Calculated properties

[DFT-r2SCAN] Cs₃RbSe₂ (Fmmm): volume = 49 Å³/atom
[DFT-r2SCAN] Ti2Rh (I4/mmm), at 7.5 GPa: volume = 15 Å³/atom
[DFT (LDA)] CaMgS2 (Pmmn): volume = 20 Å³/atom
[SevenNet-l3i5 (machine-learned potential)] WIrCoCu (F4̄3m), external pressure of 2 GPa: volume = 13 Å³/atom
[CHGNet 0.3.0 (machine-learned potential)] ZrTa₄Mo (Amm2), (010) plane strained biaxially by +3%: volume = 19 Å³/atom
[PET-OMat-S (machine-learned potential)] Y5LiIn4 (P4/mmm): volume = 26 Å³/atom
[DFT-HSE06] TiMo5NiPt (Pmm2): volume = 15 Å³/atom
[DFT-r2SCAN] Sr₄AuZn₃ (Pmm2): volume = 31 Å³/atom
[rVV10] Mg₃CdHf₄Au₆ (Pm): volume = 21 Å³/atom
[DFT-r2SCAN] ZrVW (Imma), +1.2% uniaxial strain along [001]: volume = 18 Å³/atom
[DFT (LDA)] cubic antiperovskite Ba₃SnO: volume = 31 Å³/atom [experimental value: volume = 32.34 Å³/atom (diffraction)]
[DFT-PBEsol] Na₂AuCoO₄ (Pm), external pressure of 4 GPa: volume = 13 Å³/atom
[r2SCAN+D3(BJ)] V₃S₂Se₄ (P3m1): volume = 20 Å³/atom
[CHGNet 0.3.0 (machine-learned potential)] HfPdSb (P6̄2m), (0001) plane strained biaxially by +1%: volume = 20 Å³/atom
[DFT-r2SCAN] Ba₂EuSb₂ (P3̄m1): volume = 42 Å³/atom
[MACE-MPA-0 (machine-learned potential)] Co2Ni3Si10 (Immm): volume = 13 Å³/atom
[DFT-r2SCAN] Ca5Au4Ga (P4/mmm): volume = 24 Å³/atom
[DFT-r2SCAN] In₃GaNAs₃ (R3m), external pressure of 4 GPa: volume = 23 Å³/atom
[DFT-PBEsol] magnesite (magnesium carbonate) (R3̄c): volume = 9 Å³/atom [experimental value: volume = 9.31 Å³/atom (diffraction)]
[DFT-r2SCAN] B20 cobalt monosilicide, (110) plane strained biaxially by -1.5%: volume = 10 Å³/atom
[PET-OMat-S (machine-learned potential)] Mo₂IrPt₅ (Amm2): volume = 15 Å³/atom
[DFT-HSE06] ScPd2 (Fd-3m): volume = 17 Å³/atom
[DFT-PBEsol] Ca₂LuWO₆ (C2/m): volume = 13 Å³/atom
[DFT-PBEsol] MnAg₃Se₄ (I4̄2m), ferromagnetic: volume = 24 Å³/atom